Computed values

1. Zr$_{2}$Al$_{3}$C$_{4}$ in P6$_{3}$/mmc, +1% uniaxial strain along [11-20]: DFT-PBE c-axis length 22.25 Å, ρ$_{calc}$ 4.727 g/cm^3, average nearest-neighbor distance 2.116 Å, shortest Al–X distance (X in the first shell) 1.944 Å, distance from aluminum to the furthest atom in its first coordination sphere 2.067 Å, avg. transverse strain ε$_{T}$ -0.216 % [lab value: Zr2Al3C4 (P63/mmc): c = 22.2 Å (film, X-ray diffraction); unstrained Zr2Al3C4 (P63mc): density 4.73 g/cm³ (ceramic)]